Computed values

We ran PBE0@PBE on a sheet of BiSbSe2Te (C2/m) (2 layers) and found that its electron affinity (EA) is 4.35 eV.
We ran DFT (PBE) on an atomically thin sheet of HfZr3S12 (remark: doubtful: it includes the strain energy of another functional's geometry) and found that its mixing energy relative to isostructural ZrS3 and HfS3 sheets is 0.024 meV/atom.
When a (0001)-oriented surface of ilmenite lithium niobate (18.9 Å thin film) is calculated with DFT (PBEsol), the average nearest-neighbor distance is 1.926 Å, the film thickness measured between the outermost atomic centers is 17.18 Å and the separation of the closest pair of atoms is 1.882 Å.
We ran EAM (force field) on the (010) surface of CoFe (Imma) (4.0 Å film) and found that its surface energy per unit area is 1.77 J m-2.
We ran DFT (PBEsol) on Ru2TeSe3 (P21) and found that its avg. distance from Te to its 4 NNs is 2.570 Å and its avg. distance from Se to its 4 NNs is 2.512 Å.
We ran r2SCAN meta-GGA on the (001) surface of MgO (Fm-3m) (12.6 Å film) and found that its surface energy per unit area is 1.10 J m-2. When it is measured, the surface energy is 1.2 J/m² (rock-salt, (001) face).
When a sheet of InGaSeTe (Cm) (3 layers) is calculated with PBE+D3(BJ), the average nearest-neighbor distance is 2.595 Å, the thickness between the outermost atoms is 22.68 Å and the average layer-to-layer distance is 8.524 Å.
When the (0001) surface of YbMg2Sb2 (P-3m1) (22.2 Å film) is calculated with DFT (PBEsol) (remark: 4f levels left out), the electron affinity (EA) is 2.90 eV.
We ran DFT (PBEsol) on a (010)-oriented surface of sinoite (disilicon dinitride oxide) (8.2 Å thin film) and found that its valence band maximum below the vacuum level is 6.33 eV.
When a (110)-oriented surface of TaNb3 (Fm-3m) (9.4 Å thin film) is calculated with DFT (PBE), the average nearest-neighbor distance is 2.771 Å, the film thickness measured between the outermost atomic centers is 6.840 Å and the separation of the closest pair of atoms is 2.758 Å.
We ran PBEsol+D3(BJ) on Ga-site Si in In3GaSe3S (P3m1) (1 of 4 replaced) (remark: doubtful) and found that its total spin magnetic moment of the cell is 0.200 μ_B and its maximum local spin moment is 0.019 μ_B.
We ran DFT (PBEsol) on the neutral H interstitial in CaHgBi (F-43m) (calculated in a cell of 24 atoms) and found that its N(E) within ~0.4 eV of E_F is 0.500 states/eV per atom.
When a neutral As monovacancy in Al2AsSb (R3m) (calculated in a cell of 28 atoms) is calculated with DFT (PBE), the mean radial displacement of the defect's first coordination shell (positive outward) is -0.160 Å and the maximum change in position of a host atom is 0.965 Å.
We ran DFT (PBE) on a (100)-oriented surface of CoNi2Si6 (Immm) (5.7 Å thin film) and found that its surface energy per unit area is 1.49 J m-2.
We ran DFT-LDA on an atomically thin sheet of 3R-tungsten disulfide (R3m) (number of layers: 2) (remark: doubtful) and found that its valence band maximum below the vacuum level is 5.26 eV. In the lab, WS2 (R3m) shows an ionisation energy of 5.74 eV (film, 1 layer).
When P-site Si in Li2Zn2PAs (R3m) (+1.2% biaxial strain in the (0001) plane (cubic {111}), 1 in 4 substituted) is calculated with PBE+D3 (remark: doubtful: it includes the strain energy of another functional's geometry), the energy of substitution is 0.85 eV.
When the (11-20) surface of InAlS3 (R3c) (6.3 Å film) is calculated with DFT (PBEsol), the valence band maximum below the vacuum level is 6.12 eV.
We ran HSE06@PBE on lanthanum lutetium oxide (LaLuO3) (P21/m) and found that its calculated electronic band gap is 5.87 eV. Experiment gives LaLuO3 (Pnma) an optical gap of 5.6 eV (at an unstated temperature, on a single crystal).
When MnP-type chromium phosphide is calculated with DFT (PBEsol), the N(E) within ~0.2 eV of E_F is 0.885 states/eV per atom.
We ran DFT (PBEsol) on Co3Cl5Br (Cm) (remark: doubtful: it includes the strain energy of another functional's geometry) and found that its E_f is -0.55 eV per atom.
When N-site P (next to 4 Ga) in InGa4N5 (I-4) (1 of 15 replaced) is calculated with DFT (PBEsol) (remark: doubtful: the cell isn't fully relaxed), the energy of substitution is 1.59 eV.
We ran DFT (PBEsol) on Pb substituting for Sn (site 2 of 5) in NaSn2 (C2/m) (1 in 16) and found that its energy of substitution is 0.29 eV.
When a neutral Li interstitial in willemite-II Si3N4 (I-43d) (28-atom cell) is calculated with GFN1-xTB (tight binding) (remark: doubtful), the calculated widest band gap in the vicinity of the Fermi level is 2.655 eV. Experiment gives undoped Si3N4 (amorphous) a band gap of 5.0 eV (298 K).
We ran r2SCAN+D3(BJ) on KSbO3 (R-3) (remark: doubtful: it includes the strain energy of another functional's geometry) and found that its E_f is -1.89 eV per atom.